* tetragonal In₄Sb₂AsP [P4̄2m, tetragonal]: PET-OMAD-S (machine-learned potential) formation energy -0.11 eV/atom
* SnSi3CGe3 [Cm]: PBEsol formation energy 0.17 eV/atom
* monoclinic H₄MgCdO₄ [C2/m, monoclinic]: SevenNet-0+D3(BJ) (machine-learned potential) formation energy -1.47 eV/atom
* rhombohedral GaSc₃O₆ [R3, rhombohedral]: optB88-vdW (remark: doubtful: it includes the strain energy of another functional's geometry) formation energy -3.34 eV/atom
* ferroelectric lithium metaniobate [R3c, rhombohedral]: PBE formation energy -2.58 eV/atom; vs observed: formation enthalpy -1365.2 kJ/mol (hexagonal, 298 K)
* tetragonal Cd₅S₂Se₂Te [I4̄m2, tetragonal]: PBEsol formation energy -0.53 eV/atom
* monoclinic Al₃Tl₃Se₅Te [Cm, monoclinic]: SevenNet-0+D3(BJ) (machine-learned potential) formation energy -0.43 eV/atom
* Hg2SeTe [Pmc21]: PBEsol (remark: doubtful) formation energy -0.14 eV/atom
* GaIn₅Te₃Se₃, atomically thin sheet: LDA (remark: doubtful: it includes the strain energy of another functional's geometry) formation energy -0.32 eV/atom
* tetragonal tin(II) oxide: LDA (remark: doubtful: it includes the strain energy of another functional's geometry) formation energy -1.52 eV/atom; vs observed: formation enthalpy -286.8 kJ/mol
* monoclinic TaBiS₄ [Cm, monoclinic]: PET-MAD-S 1.6 (machine-learned potential) (remark: doubtful: it includes the strain energy of another functional's geometry) formation energy -0.62 eV/atom
* monoclinic NbTa₂C₃ [C2/m, monoclinic]: PBEsol formation energy -0.67 eV/atom
* monoclinic AlTaO₄ (aluminum orthotantalate) [P2/c, monoclinic]: PBE formation energy -2.93 eV/atom
* tetragonal TiZrBa₂O₆ [P4mm, tetragonal]: MACE-MPA-0 (machine-learned potential) formation energy -3.30 eV/atom
* rhombohedral In₂MgN₂ [R3̄m, rhombohedral]: PBEsol (remark: doubtful: it includes the strain energy of another functional's geometry) formation energy -0.41 eV/atom
* rhombohedral Y₂O₃ (yttrium sesquioxide) [R3̄c, rhombohedral]: MACE-MPA-0+D3(BJ) (machine-learned potential) formation energy -3.75 eV/atom; vs observed: Y2O3 (Ia-3): formation enthalpy -1900 kJ/mol, or -3.9 eV/atom (298 K)
* trigonal GaIn₂Se₄ [P3m1, trigonal], atomically thin sheet, 1 layer: PBE+D3(BJ) formation energy -0.40 eV/atom
* orthorhombic Ag₂Na₄SbAs [Amm2, orthorhombic]: PBE formation energy -0.37 eV/atom
* monoclinic InAl₃Hg₂Te₈ [C2, monoclinic]: PBE+D3(BJ) (remark: doubtful: it includes the strain energy of another functional's geometry) formation energy -0.29 eV/atom
* tetragonal Fe₂PCl [P4mm, tetragonal]: PET-OMat-S (machine-learned potential) (remark: doubtful: it includes the strain energy of another functional's geometry) formation energy -0.17 eV/atom
* tetragonal ordered Sc₀.₅Al₀.₅N [P4/mmm, tetragonal]: r²SCAN+D3(BJ)-ATM formation energy -1.68 eV/atom
* trigonal SnSi₇C₄Ge₄ [P3m1, trigonal]: PET-OMat-S (machine-learned potential) formation energy 0.35 eV/atom
* monoclinic Zr₂HfN₂ [P2/m, monoclinic]: PET-MAD-S 1.6 (machine-learned potential) formation energy -1.58 eV/atom
* 1T-tantalum(IV) selenide, atomically thin sheet, 1 layer: optB88-vdW (remark: doubtful: it includes the strain energy of another functional's geometry) formation energy -0.73 eV/atom
* trigonal Sn₄In₃AlSr₄ [P3m1, trigonal]: LAK (remark: doubtful: it includes the strain energy of another functional's geometry) formation energy -0.48 eV/atom
* orthorhombic MgLi₂ [Cmcm, orthorhombic]: SevenNet-l3i5 (machine-learned potential) formation energy -0.04 eV/atom
* ferroelectric lithium metatantalate: SevenNet-l3i5 (machine-learned potential) formation energy -2.71 eV/atom; vs observed: formation enthalpy -1416 kJ/mol (rhombohedral, powder, 298 K, oxide melt solution calorimetry with thermochemical cycle)
* rhombohedral SnPbGeTe₄ [R3m, rhombohedral]: PET-OMAD-S (machine-learned potential) (remark: doubtful: it includes the strain energy of another functional's geometry) formation energy -0.17 eV/atom
* half-Heusler yttrium platinum bismuth: MACE-MPA-0+D3(BJ) (machine-learned potential) formation energy -1.04 eV/atom
* monoclinic Ga₆P₂As₃Sb [Cm, monoclinic]: r²SCAN (remark: doubtful: it includes the strain energy of another functional's geometry) formation energy -0.40 eV/atom
* monoclinic BiSb₃Se₃Te₃ [Pm, monoclinic]: PET-OMat-S+D3(BJ) (machine-learned potential) formation energy -0.22 eV/atom
* SnPbSi2S6 [R3]: SCAN (remark: doubtful: it includes the strain energy of another functional's geometry) formation energy -0.49 eV/atom